DFT-r2SCAN run on rock-salt NbC (Fm-3m) (remark: without LO-TO splitting) finished: top optical phonon = 512 cm-1; vs observed: zone-centre TO phonon 17 THz (zone-centre optical mode, TO and LO not distinguished)
r2SCAN+rVV10 run on LaBi3S6 (P21/m) (remark: without LO-TO splitting) finished: top optical phonon = 301 cm-1
r2SCAN+rVV10 run on monoclinic Sb2Te5 (C2/m) (remark: without LO-TO splitting) finished: top optical phonon = 185 cm-1
DFT-r2SCAN run on orthorhombic barium copper oxide Ba2CuO3 (Immm) (remark: without LO-TO splitting) finished: top optical phonon = 453 cm-1
DFT-r2SCAN run on BaBiBS4 (C2/m) (remark: has imaginary modes; without LO-TO splitting) finished: top optical phonon = 907 cm-1
r2SCAN+U run on trigonal ordered In0.5Al0.5WO4 (P-3m1) (remark: has imaginary modes; without LO-TO splitting) finished: top optical phonon = 1043 cm-1
DFT-r2SCAN run on monoclinic potassium vanadium selenide KV5Se8 (Cm) (remark: without LO-TO splitting) finished: top optical phonon = 307 cm-1
r2SCAN+rVV10 run on monoclinic magnesium zirconium selenide MgZrSe3 (P2_1/m) (remark: without LO-TO splitting) finished: top optical phonon = 300 cm-1
DFT-r2SCAN run on wolframite InNbO4 (remark: without LO-TO splitting) finished: top optical phonon = 807 cm-1; vs observed: highest zone-centre phonon 817 cm⁻¹ (powder, Raman spectroscopy)
DFT-r2SCAN run on monoclinic AgAuTeS3 (P2_1/m) (remark: without LO-TO splitting) finished: top optical phonon = 338 cm-1
DFT-r2SCAN run on orthorhombic Rb5(HF2)F4·2H2O (Pccn) (remark: without LO-TO splitting) finished: top optical phonon = 3158 cm-1
DFT-r2SCAN run on orthorhombic CaYCuTe2S (Cmcm) (remark: without LO-TO splitting) finished: top optical phonon = 267 cm-1